Computed values

* alpha-Ca, biaxially strained by -3% in the (001) plane: DFT-r2SCAN (remark: doubtful) electron-phonon interaction constant lambda 0.135
* AlB2-type ZrB₂, uniaxial strain ∥ [11-20]: +1.6%, transverse dimensions constant: DFT-PBEsol electron-phonon interaction constant lambda 0.119, electron mean free path at 300 K 48.22 nm
* BaCd [Pm-3m, cubic]: DFT-r2SCAN electron-phonon interaction constant lambda 0.452, electron mean free path at 300 K 6.390 nm
* Nb3Sb [Pm-3n]: DFT-r2SCAN (remark: doubtful) electron-phonon interaction constant lambda 0.372, electron mean free path at 300 K 5.266 nm; vs observed: electron–phonon coupling constant 0.3 (A-15, average over Fermi surface, heat capacity)
* fcc Ir, applied [001]–[110] shear of +3.6%: DFT-r2SCAN electron-phonon interaction constant lambda 0.450, electron mean free path at 300 K 8.131 nm; vs observed: unstrained Ir (Fm-3m): electron–phonon coupling constant 0.34 (by McMillan's formula)
* hcp Hf [P6₃/mmc, hexagonal], applied [0001]–[11-20] shear of +1.5%: DFT-PBEsol electron-phonon interaction constant lambda 0.414, electron mean free path at 300 K 4.914 nm; vs observed: unstrained Hf (P63/mmc): electron–phonon coupling constant 0.34 (by McMillan's formula, from Tc and Debye temperature, mu* = 0.13)
* In [I4/mmm], +1% biaxial strain in the (110) plane: DFT-PBEsol electron-phonon interaction constant lambda 0.901, electron mean free path at 300 K 9.753 nm; vs observed: unstrained In (I4/mmm): electron–phonon coupling constant 0.8
* Li [Im-3m], started as I-43d: DFT-r2SCAN electron-phonon interaction constant lambda 0.431, electron mean free path at 300 K 12.92 nm; vs observed: Li (phase not stated): electron–phonon coupling constant 0.4 (recommended thermodynamic lambda)
* BaLi [Pm-3m, cubic]: DFT-PBEsol (remark: doubtful) electron-phonon interaction constant lambda 0.550
* LiIn [Pm-3m, cubic], constrained to the LiAg lattice: DFT-r2SCAN electron-phonon interaction constant lambda 0.320, electron mean free path at 300 K 20.27 nm
* NiSi₂ [Fm-3m, cubic], under 10 GPa pressure: DFT-r2SCAN electron-phonon interaction constant lambda 0.244, electron mean free path at 300 K 16.01 nm
* TaCo2Al [P4/mmm]: DFT-PBEsol (remark: doubtful) electron-phonon interaction constant lambda 0.522
* CsCl-type ZrRu, under 8 GPa pressure: DFT-PBEsol electron-phonon interaction constant lambda 0.172, electron mean free path at 300 K 32.05 nm
* MoW₇ [Im-3m, cubic]: DFT-PBEsol (remark: doubtful: the k-mesh, or the interpolation on it, may be too coarse) electron-phonon interaction constant lambda 0.327, electron mean free path at 300 K 15.66 nm
* B1 ScP: DFT-PBEsol electron-phonon interaction constant lambda 0.117, electron mean free path at 300 K 30.59 nm
* B2 NiGa: DFT-r2SCAN electron-phonon interaction constant lambda 0.475, electron mean free path at 300 K 9.171 nm
* B2 RuAl [Pm-3m]: DFT-PBEsol electron-phonon interaction constant lambda 0.369, electron mean free path at 300 K 8.794 nm
* A15 Zr₃Sn: DFT-PBEsol (remark: doubtful) electron-phonon interaction constant lambda 1.058, electron mean free path at 300 K 1.290 nm
* rock-salt ScAs [Fm-3m, cubic], under 4 GPa pressure: DFT-PBEsol electron-phonon interaction constant lambda 0.115, electron mean free path at 300 K 29.78 nm
* C15 ZrMo2 [Fd-3m]: DFT-PBEsol electron-phonon interaction constant lambda 0.294, electron mean free path at 300 K 9.428 nm
* TiAgCuAl [P4mm, tetragonal]: DFT-PBEsol (remark: doubtful) electron-phonon interaction constant lambda 0.530
* B32 LiAl, ε_[110] = +1%, uniaxial: DFT-r2SCAN electron-phonon interaction constant lambda 0.226, electron mean free path at 300 K 15.50 nm
* LaIn₃ [Pm-3m, cubic], ε_[110] = +1.5%, uniaxial: DFT-PBEsol electron-phonon interaction constant lambda 0.481, electron mean free path at 300 K 8.162 nm; vs observed: unstrained LaIn3 (Pm-3m): electron–phonon coupling constant 0.44 (by McMillan's formula, from Tc and heat capacity)
* B2 MgAg [Pm-3m, cubic]: DFT-PBEsol electron-phonon interaction constant lambda 0.230, electron mean free path at 300 K 25.59 nm